Computed values

r²SCAN0 predicts that pseudowollastonite-type strontium metasilicate has a volume of 14.7 Å³ per atom. When it is measured, the volume is 14.87 Å³/atom (293 K, diffraction).